Simulation summary

[HSE06] ScAsO3 (R3c): calculated smallest direct band-gap energy E_g,dir = 2.20 eV
[HSEsol] Ruddlesden–Popper Cs2PbI2Cl2: calculated smallest direct band-gap energy E_g,dir = 2.97 eV, calculated density = 4.43 g/cc [observed: optical gap 3.01 eV (diffuse reflectance)]
[HSEsol] Lu2O2IBr (Pmma): calculated smallest direct band-gap energy E_g,dir = 5.09 eV, calculated E_gap with SO coupling = 4.80 eV, calculated density = 7.40 g/cc, decomposition energy ΔE_d (compound minus competing phases) = 2 meV/atom
[HSE06+D3] HgAuSBr (Pmma): calculated smallest direct band-gap energy E_g,dir = 1.57 eV, calculated density = 7.71 g/cc, decomposition energy ΔE_d (compound minus competing phases) = 111 meV/atom
[HSE06] Tl3NbTe4 (I-43m): calculated smallest direct band-gap energy E_g,dir = 2.01 eV
[HSE06] AgTaI6 (C2221): calculated smallest direct band-gap energy E_g,dir = 1.50 eV
[HSE06] K3Ag3Sb2 (R-3m): calculated smallest direct band-gap energy E_g,dir = 1.74 eV
[HSE06] ZnSeO3 (R-3): calculated smallest direct band-gap energy E_g,dir = 5.10 eV
[HSE06] RhPSe (Pca21): calculated smallest direct band-gap energy E_g,dir = 2.23 eV
[HSE06] AgHg2O2Cl (P6222): calculated smallest direct band-gap energy E_g,dir = 1.58 eV
[HSE06] NaBaPdH3 (P63/mmc): calculated smallest direct band-gap energy E_g,dir = 2.76 eV
[HSEsol] TlInS2 (I-4m2): calculated smallest direct band-gap energy E_g,dir = 2.40 eV, calculated E_gap with SO coupling = 1.84 eV, calculated density = 6.29 g/cc, decomposition energy ΔE_d (compound minus competing phases) = 37 meV/atom [observed: TlInS2 (layered, C2/c): smallest direct gap 2.58 eV (10 K, absorption and reflection spectroscopy), band gap 2.28 eV (fundamental absorption edge)]